DFT results

Compound	Symmetry	Case	Method	Remark	Result	experimental value
magnesium tetraboride (MgB4)	Pnma, orthorhombic	-	r2SCAN+D3	-	a-axis lattice constant 5.449 Å; cell length b 4.363 Å; c lattice constant 7.377 Å	a = 5.464, b = 4.428, c = 7.472 Å (diffraction, on the paper's own axes)
Sr2ZnSn2OS6	P-421m, tetragonal	-	RPBE	-	E_form -1.2 eV per atom	-
Cs2SnP2Se6	P21/c, monoclinic	-	r2SCAN, corrected for spin-orbit coupling	-	E_form -0.7 eV per atom	-
1T-chromium ditelluride	P-3m1, trigonal	-	revTPSS	-	atomic volume 25 Å³/atom	-
C15 CePt2	-	-	r2SCAN+D3	-	net spin moment 0.3 μB per atom	-
B2 TiCo	Pm-3m, cubic	on the r2SCAN structure	RPA	-	cohesive energy 4.72 eV per atom	-
orthorhombic iron ditelluride	-	-	r2SCAN	-	cell length b 6.244 Å; c lattice constant 3.879 Å	a = 5.29, b = 6.27, c = 3.86 Å (on the paper's own axes)
calcium tantalum oxynitride (CaTaO2N)	Pmc21, orthorhombic	-	HSEsol	-	E_form -2.6 eV per atom	-
BaMn2Sb2	I4/mmm, tetragonal	-	PBE+U	-	Mn spin moment 4.49 Bohr magnetons	ordered moment 3.83 μB (for Mn, at 6 K, by neutron diffraction, on a single crystal)
t-zirconium(IV) oxide	-	-	LDA	-	ion-clamped dielectric constant 5.60	electronic permittivity 4.9 (tetragonal, average over directions)
aluminium antimonide (AlSb)	-	-	PBE	-	calculated minimum direct band gap 1.28 eV	smallest direct gap 2.22 eV (300 K, optical)
lithium nickel phosphate (LiNiPO4)	Pnma, orthorhombic	-	PBE0	-	Ni spin moment 1.74 Bohr magnetons	ordered moment 2.2 μB (olivine, for Ni)
wolframite indium orthotantalate	P2/c, monoclinic	-	BLYP	-	E_form -2.4 eV per atom	-
Sc2Co	I4/mcm	-	PBE	-	c lattice constant 5.634 Å	a = 6.377, c = 5.618 Å (diffraction)
monoclinic copper difluoride	-	-	PBEsol	-	calculated energy band gap 0.5 eV	-
C15 YFe2	Fd-3m, cubic	-	r2SCAN+D3	-	atomic volume 16 Å³/atom	-
Ni3S4	Fd-3m	-	r2SCAN	-	E_form -0.5 eV per atom	formation enthalpy -301.2 kJ/mol (298 K)
monoclinic copper germanium sulphide	-	-	r2SCAN-L	-	calculated energy band gap 0.2 eV	band gap 1.59 eV (exciton photoluminescence)
C14 YOs2	P63/mmc	-	HSE06+D3	-	Os spin moment 0.18 Bohr magnetons	-
RbPb2Cl5	P21/c, monoclinic	-	r2SCAN+D3	-	E_form -1.7 eV per atom	-
NaBrO3	P213	-	r2SCAN	of the electrons alone, at long wavelengths	n 1.63; optical anisotropy Δn 0.000	refractive index 1.6268 (cubic, single crystal, at 492 nm)
η-AuSn4	Ccce, orthorhombic	-	MS2	-	atomic volume 26 Å³/atom	AuSn4 (Aea2): volume 24.84 Å³/atom (diffraction)
fluorapatite (pentacalcium fluoride triphosphate)	-	-	RPBE	-	incompressibility 68 GPa	bulk modulus 94 GPa (apatite, powder, natural mineral, isotropic compact, extrapolated from high pressure to full density, ultrasonic wave propagation)
cubanite (CuFe2S3)	-	-	PBEsol	it relaxed far from the starting structure	E_form -0.4 eV per atom	-